First-principles data

In experiments on BiSeBr (Pnma), the highest zone-centre phonon is 180 cm⁻¹ (film, Raman). With rev-vdW-DF2, we obtain for bismuth selenobromide (BiSeBr) (R3m) (remark: without LO-TO splitting) a highest optical phonon frequency at Γ of 181 cm-1.
With PBEsol, we obtain for AsBi$_{4}$Ga$_{3}$In$_{2}$ (R3m) a second-order elastic constant C$_{44}$ of 16.69 GPa, a VRH Poisson's ratio of 0.316, a polycrystalline longitudinal elastic wave velocity v$_{l}$ of 3.074 km s⁻¹, a S-wave velocity of the polycrystalline material of 1.595 km s⁻¹ and an elastic Debye temperature θ$_{D}$ of 167.1 K.
Calculations on FeNi2HgN (P4/mmm) with r2SCAN yield a maximum spin magnetic moment on a single atom of 2.582 Bohr magnetons.
Calculations on Cd4Zn2Se2Te3S (P1) with HSE06 yield a highest Γ-point phonon frequency of the simulation cell of 274.5 cm-1 and an energy relative to the composition-weighted average of Cd$_{2}$ZnSeTe$_{2}$ and Cd$_{2}$ZnSeS$_{2}$ in their Cmc21 forms of 10.71 meV atom⁻¹.